DFT results

[HSE] lutetium tellurate [No. 136]: calculated band gap = 4.70 eV
[GW (G₀W₀@PBE)] K₂Sb₂B₂O₇ [No. 164], start: PBE: calculated band gap = 4.53 eV
[r²SCAN] SrGa₂Br₆ [No. 62]: calculated band gap = 3.81 eV
[HSE] gallium sesquitelluride [No. 9]: calculated band gap = 1.36 eV; vs measured: Ga2Te3 (F-43m): band gap = 1.1 eV (298 K)
[G0W0 with spin-orbit coupling] Ba₂SbCl [No. 166]: calculated band gap = 1.69 eV
[HSE] zinc germanium diarsenide [No. 33]: calculated band gap = 1.18 eV; vs measured: ZnGeAs2 (chalcopyrite, I-42d): band gap = 1.15 eV (at Γ)
[HSE] caesium iodate [No. 160]: calculated band gap = 4.11 eV; vs measured: band gap = 4.2 eV (powder)
[HSE] Ca₃Rh₂O₆ [No. 12]: calculated band gap = 3.33 eV
[r²SCAN] EuAg₄Sb₂ [No. 166]: calculated band gap = 0.00 eV
[HSE] Zn2AlAsSe2 [Imm2]: calculated band gap = 2.53 eV
[r²SCAN] ScCuP₂ [No. 11]: calculated band gap = 0.00 eV
[r2SCANh] K₄Ti₃S₁₄ [No. 15]: calculated band gap = 2.13 eV
[HSE] lanthanum gallium oxide [No. 127]: calculated band gap = 4.72 eV; vs measured: LaGaO3 (Pnma): band gap = 4.4 eV
[G0W0 with spin-orbit coupling] KTe2O6 [C2/m]: calculated band gap = 3.06 eV
[HSE] Mg₄O₃(CN₂) [No. 166]: calculated band gap = 5.04 eV
[r2SCAN+rVV10] NaGaS₂ [No. 140]: calculated band gap = 3.06 eV